Computed values

KAgPtF₆ in P312, #149 by DFT (PBEsol) → C33 18.50 GPa, C44 10.33 GPa, Poisson's ratio (Voigt–Reuss–Hill average) 0.344, isotropic aggregate VP 2.707 km/s, isotropic aggregate VS 1.320 km/s, θD from elastic constants 169.6 K
Ir₂NiCuAl₄ in Amm2, #38 by DFT (PBEsol) → volume 12.9 Å³ per atom
Ba₃CaHf₂O₈ in P3̄m1, #164 by HSE06 hybrid DFT → volume 18.0 Å³ per atom
WPt₄ in I4/m, #87 by HSE06 hybrid DFT → calculated band gap 0.00 eV
TaWRh₄Ni₂ in C2, #5 by r2SCAN meta-GGA → D(E) averaged from about 0.4 eV below to about 0.4 eV above EF 0.620 states/eV per atom, relative energy vs. Amm2 ordering 1.270 meV per atom
ZrNiSi3 in Cmmm by r2SCAN meta-GGA → a 3.890 Å, b 20.22 Å, unit cell dimension c 3.800 Å, crystallographic density Dx 5.203 g/cc, mean distance to the closest neighbouring atom 2.330 Å, minimum first-shell coordination distance d_min of Si 2.166 Å
Li₇TaO₆ in R3, #146, +4.5% shear deformation between [112̄0] and [11̄00] by HSE06+BSE → EB of the lowest-lying direct exciton 1.875 eV, excitation energy of the lowest-lying bright excitonic state 4.724 eV, refractive index at λ = 589 nm from the Bethe–Salpeter equation 1.953
TaCuSi in P6₃/mmc, #194 by r2SCAN meta-GGA → incompressibility 202 GPa
TiVCrN₃ in P3m1, #156 by DFT (PBEsol) → calculated band gap 0.00 eV
TaNb₂MoS₈ in P6̄m2, #187 by vdW-DF-cx → D(E) averaged from about 0.4 eV below to about 0.4 eV above EF 0.537 states/eV per atom
CdSn₄Se₅ in I4/mmm, #139 by HSE06 hybrid DFT → E_f -0.43 eV/atom
Ca2PbCl6 in P-31m, P-31m order with 67% unlike pairs by HSE06+D3 → volume 29.8 Å³ per atom
C10H10Br2O2 in Cc, at 2 GPa by r²SCAN0 → calculated lowest direct bandgap 3.462 eV
TiGa₇ in Fm3̄m, #225 by r2SCAN meta-GGA → volume 16.6 Å³ per atom
InNaS in R3̄m, #166 by DFT (PBEsol) → E_f -0.20 eV/atom
Hf₃TiC₂Te₂ in P3̄m1, #164 by DFT (PBEsol) → volume 16.5 Å³ per atom
CsKBi₃ in Fmmm, #69 by PET-OMAD-S (machine-learned potential) → volume 44.3 Å³ per atom
CsCl-type TiAu, under 5 GPa by DFT-LDA → D(E) averaged from about 0.2 eV below to about 0.2 eV above EF 1.630 states/eV per atom, Fermi velocity averaged over the Fermi surface 2.857 10⁵ m/s, largest on-site spin moment 0.000 μB; vs experimental value: TiAu (orthorhombic Pmma) at ambient pressure: ordered moment 0.15 μB (for Ti, neutron diffraction)
Hf₄GaO₈ in F4̄3m, #216 by r²SCAN+SOC → D(E) averaged from about 0.4 eV below to about 0.4 eV above EF 0.229 states/eV per atom
MgZn₃Se₂Te₂ in Cmmm, #65 by MACE-MPA-0 (machine-learned potential) (remark: without LO-TO splitting) → highest-frequency Γ mode without LO–TO splitting 225 1/cm
ZrTiNi₂Ge₄ in P4mm, #99 by HSE06 hybrid DFT → calculated band gap 0.00 eV
CdZrN₂ in I4₁/amd, #141 by HSE06 hybrid DFT (remark: doubtful: it includes the strain energy of another functional's geometry) → E_f -0.78 eV/atom
FeNiAg₂ in P4mm, #99 by PET-OMat-S (machine-learned potential) → incompressibility 112 GPa
Hf2PdAs4 in P-4m2 by r2SCAN meta-GGA → crystallographic density Dx 9.739 g/cc, mean distance to the closest neighbouring atom 2.615 Å, a 3.756 Å, unit cell dimension c 9.224 Å, avg. NN distance at the Pd site (4 neighbors) 2.467 Å